Calculated properties

ScTi3P2 (I4mm, No. 107) was studied in optB88-vdW, where its mean density of states in a window of roughly ±0.2 eV centred on E_F equals 0.806 states/eV per atom.

Within PBEsol, Pb3MgSe4 (I4/mmm) is found to have a mean atomic volume of 27 A^3/atom.

PbZrO3 (Amm2, No. 38) was studied in r²SCAN+SOC, where its mean atomic volume equals 15 A^3/atom. Experimentally, PbZrO3 (Amm2) has a volume of 14.36 Å³/atom (diffraction).

CoPd3 (R-3m, No. 166) was studied in OFR2, where its magnetic moment per atom equals 0.7 μB per atom. Experimentally, CoPd3 (alloy, Fm-3m) has a saturation moment per atom of 0.85 μB (magnetic induction).